Experiment gives unstrained TiBaO3 (P4mm) a highest zone-centre phonon of 519 cm⁻¹ (polycrystal, Raman).
Task: estimate the DFT-PBEsol result for tetragonal TiBaO3 (P4mm) (under biaxial strain of -1% in the (100) plane) (remark: without LO-TO splitting).
Answer: highest Γ-point phonon frequency 510 cm^-1

Task: estimate the PBE+D3(BJ) result for ordered Ti0.5Zr0.5S2 (P3m1) (uniaxial strain ∥ [11-20]: -0.75%) (remark: without LO-TO splitting).
Answer: highest Γ-point phonon frequency 367 cm^-1

Q: What does PET-MAD-S 1.6 (machine-learned potential) give for Al2S3 (R-3c) (under biaxial strain of -1.5% in the (0001) plane) (remark: without LO-TO splitting)?
A: The highest Γ-point phonon frequency is 437 cm^-1.

Q: What does PET-OMat-S (machine-learned potential) give for RbBa2PCl2 (P-6m2) (on the lattice of CsBa2PCl2) (remark: without LO-TO splitting)?
A: The highest Γ-point phonon frequency is 305 cm^-1.

Q: What does DFT-PBE give for Cd3Al (P4/mmm) (on the lattice of Ga3Al) (remark: doubtful; without LO-TO splitting)?
A: The highest Γ-point phonon frequency is 261 cm^-1.

Task: estimate the MACE-MPA-0 (machine-learned potential) result for CaSnO2 (R3m) (remark: without LO-TO splitting).
Answer: highest Γ-point phonon frequency 444 cm^-1

Q: What does PET-OMat-S (machine-learned potential) give for Cd2AgIn (F-43m) (remark: without LO-TO splitting)?
A: The highest Γ-point phonon frequency is 96 cm^-1.

Q: What does MACE-MPA-0 (machine-learned potential) give for ZnCdGaAl3O8 (R3m) (remark: without LO-TO splitting)?
A: The highest Γ-point phonon frequency is 760 cm^-1.